First-principles data

- triclinic In7GaSe6S2 in No. 1, neutral gallium on the indium site (Ga_In) (site 6 of 7), 32-atom cell, μ_i = μ_i(pure element): PET-OMat-S+D3(BJ) (machine-learned potential) E_f 0.0 eV
- orthorhombic YAsO in No. 44, (100) slab, 3.9 Å thick film: r2SCAN surface energy per unit area 0.7 J/m^2
- Cs2Mn3Se4 in Ibam: r2SCAN+rVV10 (remark: not the ground state) highest spin moment of any atom 4.506 μB
- hexagonal La2YScO6 in No. 187: rSCAN (remark: doubtful: it includes the strain energy of another functional's geometry) E_mix (ref. LaScO3 and LaYO3, both P-6m2) 16.96 meV/atom
- orthorhombic PtPd5GeSi2 in No. 38, (010) slab, 22.3 Å thick film: HSE06 calculated bandgap 0.0 eV
- tetragonal HfZrMoRh in No. 99, substitutional silver impurity at the rhodium site (Ag_Rh), 1/8 substitution: MACE-MPA-0 (machine-learned potential) energy of substitution 1.6 eV
- monoclinic Ba4Pd8SbS15 in No. 8: r2SCAN+D3(BJ)-ATM highest spin moment of any atom 0.251 μB
- hexagonal lanthanum oxide in No. 164: HSE06 B_0 123 GPa [experimental value: bulk modulus 113 GPa (powder, high-pressure equation of state)]
- orthorhombic Ga2AlSb3 in No. 36: r2SCAN+D3(BJ)-ATM calculated smallest valence-to-conduction band gap at the same k-point 0.726 eV
- orthorhombic BaAu2P4 in No. 70, substitutional lead impurity at the phosphorus site (Pb_P), 1/16 substitution: HSE06 (remark: doubtful: it includes the strain energy of another functional's geometry) energy of substitution 1.6 eV
- orthorhombic Au12CuIn3 in No. 38, neutral gold-site vacancy (V_Au) (site 1 of 7), supercell size: 32 atoms: PBEsol DOS within ~0.4 eV of E_F 0.320 states/eV per atom
- hexagonal Mn6GaGe in No. 187, substitutional chromium impurity at the manganese site (Cr_Mn) (site 2 of 2), 1/18 substitution: PBEsol (remark: doubtful) unit-cell edge length a 5.025 Å, cell length c 4.102 Å, doped-site bond distance d_avg, averaged over the 12 nearest neighbours 2.546 Å, change in average atomic volume 1.711 %
- orthorhombic Na5Co2S4Br in No. 44, substitutional tellurium impurity at the sulfur site (Te_S), 1/12 substitution: r2SCAN unit-cell edge length a 9.197 Å, cell parameter along the b axis 9.177 Å, cell length c 6.264 Å, doped-site bond distance d_avg, averaged over the 2 nearest neighbours 2.593 Å, change in average atomic volume 3.068 %
- quartz (silica) in No. 154, (0001) slab, 9.1 Å thick film: r2SCAN+rVV10 E_vac − E_CBM 4.3 eV [experimental value: SiO2 (amorphous): electron affinity 0.9 eV (298 K)]
- monoclinic SrSbO2Cl in No. 11: BEEF-vdW (remark: doubtful: it includes the strain energy of another functional's geometry) enthalpy of formation -2.2 eV per atom
- tetragonal RbMnSe2 in No. 119, (100) slab, 5.9 Å thick film: r2SCAN (remark: doubtful) DOS within ~0.2 eV of E_F 0.282 states/eV per atom
- cubic BaPdSn in No. 198, (001) slab, 3.5 Å thick film: PBEsol mean nearest-neighbour distance 2.717 Å, film thickness measured between the outermost atomic centers 2.101 Å, shortest interatomic distance 2.561 Å
- monoclinic MnFeCo2Ni6 in No. 11: PET-OMat-S (machine-learned potential) enthalpy of formation 0.0 eV per atom
- tetragonal Ba3CaMg4Bi8 in No. 107: r2SCAN calculated bandgap 0.0 eV
- triclinic Cu2Al2TeSeS2 in No. 1: LDA calculated bandgap 1.1 eV
- bcc Fe in Im-3m, Sb substituting for Fe, 1 in 32: LDA DOS within ~0.4 eV of E_F 0.981 states/eV per atom, near-E_F spin polarization 25.42 %, total spin magnetic moment of the cell 64.33 μB, highest spin moment of any atom 2.119 μB
- cubic HfVMn4 in No. 216, neutral hafnium-site vacancy (v_Hf), supercell size: 24 atoms: r2SCAN (remark: doubtful) average outward breathing displacement of the defect's nearest neighbours -0.062 Å, maximum host-atom displacement 0.076 Å
- Hf2Zr2S5Te3, substitutional arsenic impurity at the sulfur site (As_S) (site 3 of 5) in a sheet, 1/15 substitution: r2SCAN+rVV10 DOS within ~0.4 eV of E_F 0.121 states/eV per atom
- Zr8C3N2 in C2/m: PBEsol lowest optical phonon frequency at Γ (imaginary shown as negative) 162.8 cm-1
- Ru5Si3 in Pbam, Fe substituting for Ru (next to 7 Ru and 6 Si), 1 in 20: HSE03 DOS within ~0.4 eV of E_F 0.426 states/eV per atom, near-E_F spin polarization 0.98 %, total spin magnetic moment of the cell 3.311 μB, highest spin moment of any atom 3.253 μB
- LiAlO2 in I41/amd, Hg substituting for Al, 1 in 10: BEEF-vdW total spin magnetic moment of the cell 0.999 μB, highest spin moment of any atom 0.196 μB
- orthorhombic MgCu2O3 in No. 59, substitutional nitrogen impurity at the oxygen site (N_O) (5-fold site), doped with 16.7% nitrogen: LDA (remark: doubtful: the cell isn't fully relaxed) DOS within ~0.4 eV of E_F 0.367 states/eV per atom
- tetragonal TaPtZn2 in No. 99: r2SCAN unit-cell edge length a 2.857 Å, cell length c 7.327 Å, theoretical density 14.07 g cm⁻³, mean nearest-neighbour distance 2.683 Å, shortest interatomic distance 2.638 Å
- CaNi4Sn2 in I4/mcm, (101) surface, 10.9 Å film: r2SCAN surface energy per unit area 1.4 J/m^2
- hexagonal Mg3La3Ir2Au in No. 189, (10-10) slab, 13.1 Å thick film: r2SCAN mean nearest-neighbour distance 2.774 Å, film thickness measured between the outermost atomic centers 12.47 Å, shortest interatomic distance 2.629 Å
- SbSeCl, substitutional iodine impurity at the chlorine site (I_Cl) in a sheet, 1/12 substitution: PBEsol (remark: doubtful) ionization potential 5.8 eV
- hexagonal La3RuIn in No. 194: HSE06 DOS within ~0.2 eV of E_F 0.400 states/eV per atom